Q: What does DFT-r2SCAN give for cubic nickel orthogermanate (Ni2GeO4) (Fd-3m, #227)?
A: The a is 8.222 angstrom.
Experimentally, it has a = 8.216 Å (8 K, synchrotron powder XRD).

Task: estimate the DFT-HSE06 result for the point defect K_Ra in cubic Ra2ZrSnO6 (Fm-3m, #225) (1 in 8).
Answer: calculated largest gap near E_F 4.844 eV and maximum local spin moment 0.043 μB

Task: estimate the DFT-PBEsol result for the neutral point defect Co_Ge in orthorhombic Co7Ge (Pmm2, #25) (32-atom cell).
Answer: electronic density of states near the Fermi level (within about 0.4 eV) 1.059 states/eV per atom, spin polarization around the Fermi energy -50.14 %, net spin magnetisation per cell 42.27 μB and maximum local spin moment 1.624 μB

Q: What does DFT (LDA) give for a (11-20) slab of hexagonal PtAuAg2 (P-6m2, #187) (7.0 Å film) (remark: doubtful: it includes the strain energy of another functional's geometry)?
A: The surface energy is 1.9 J m⁻².

Q: What does DFT-PBEsol give for monoclinic Sc3Ir2Ga4 (C2/m, #12)?
A: The formation energy per atom is -0.8 eV atom⁻¹.

Task: estimate the rev-vdW-DF2 result for monoclinic ordered In0.5Ga0.5Te0.5S0.5 (Pm, #6) (remark: doubtful: the gap is so narrow that the bands may be inverted).
Answer: directional harmonic mean hole mass ⟨1/m_h*⟩⁻¹ 0.266 m_0

Task: estimate the DFT-PBEsol result for a (10-10) slab of hexagonal UPdSn (P6_3/mmc, #194) (4.3 Å film).
Answer: mean NN distance 2.749 angstrom, height difference between the highest and lowest nuclei in the film 2.975 angstrom and min. internuclear distance 2.706 angstrom

Q: What does DFT-HSE06 give for the neutral point defect V_Tl (site 2 of 2) in trigonal Mg2Tl (P31m, #157) (54-atom cell, Mg-rich) (remark: doubtful: it includes the strain energy of another functional's geometry)?
A: The formation energy E_f is 0.9 eV.

Q: What does TM give for Sr4BiTe3 (Pm-3m)?
A: The electronic density of states near the Fermi level (within about 0.4 eV) is 0.533 states/eV per atom.

Q: What does DFT-PBEsol give for orthorhombic LaCuO3 (Pbcm, #57)?
A: The average volume per atom is 14 A^3/atom.
As measured, LaCuO3 (P4/mmm) has a volume of 11.59 Å³/atom (diffraction).

Task: estimate the r2SCAN+rVV10 result for the point defect Mn_Al (next to 1 C and 3 N) in rhombohedral Al6C3N2 (R-3m, #166) (1 in 24).
Answer: substitution energy 2.0 eV

Q: What does DFT-HSE06 give for a (101) slab of tetragonal Ti4SiBi2 (I4/mcm, #140) (8.9 Å film)?
A: The electronic density of states near the Fermi level (within about 0.2 eV) is 0.615 states/eV per atom.